Simulation summary

HSEsol run on InLiO2 (space group P6_3/mmc, #194) finished: calculated bandgap energy = 3.24 eV; vs measured: InLiO2 (I41/amd): optical gap 4.0 eV (from a Tauc plot, at an unstated temperature, by diffuse reflectance, on a powder)
HSE06@PBE run on willemite-II Si3N4, shear strain of +3.38% between the [001] and [110] directions finished: calculated bandgap energy = 5.28 eV; vs measured: unstrained Si3N4 (amorphous): band gap 5.0 eV (stoichiometric)
GGA-PBEsol run on TaScO4 (space group P2_1, #4), (100)-plane biaxial strain: +4.5% finished: calculated bandgap energy = 2.89 eV
GGA-PBE run on Zn3CdTe4 (space group Pm, #6) finished: calculated bandgap energy = 1.12 eV
GGA-PBEsol run on Ag2SeP (space group R-3m, #166) finished: calculated bandgap energy = 0.00 eV
r²SCAN+rVV10 run on SnCdO2 (space group P4mm, #99), under 3 GPa pressure finished: calculated bandgap energy = 0.39 eV
PBE+D3(BJ) run on HfSe2 (space group Pa-3, #205) (remark: doubtful: the gap is so narrow that the bands may be crossed or inverted) finished: calculated bandgap energy = 0.02 eV; vs measured: HfSe2 (CdI2-type layered hexagonal, P-3m1): band gap 1.22 eV (single crystal, 300 K, optical absorption)
GW (G0W0 from PBE) run on Sn3HfO8 (space group P-4m2, #115), at the lattice parameters of HfZr3O8 finished: calculated bandgap energy = 2.54 eV
GGA-PBE run on Al5GaAs6 (space group Cm, #8) finished: calculated bandgap energy = 1.12 eV
GGA-PBEsol run on NaH (space group Fm-3m, #225), under uniaxial strain of -1.2% in the [001] direction finished: calculated bandgap energy = 3.61 eV
r²SCAN run on PbZrBa2O6 (space group Fm-3m, #225) finished: calculated bandgap energy = 2.73 eV
GGA-PBEsol run on GeSi7C8 (space group P3m1, #156), under uniaxial strain of +2% in the [0001] direction finished: calculated bandgap energy = 1.74 eV
r²SCAN run on ZrTe2 (space group P-3m1), +3% biaxial strain in the (0001) plane finished: calculated bandgap energy = 0.00 eV
GGA-PBEsol run on WNb2TaC4 (space group R3m, #160) finished: calculated bandgap energy = 0.00 eV
GGA-PBEsol run on TiZrO4 (space group P2_1/m, #11) finished: calculated bandgap energy = 3.03 eV; vs measured: TiZrO4 (alloy, Pbcn): band gap 3.65 eV (diffuse reflectance at room temperature)
AM05 run on CuMn3N (space group P-4m2, #115) finished: calculated bandgap energy = 0.00 eV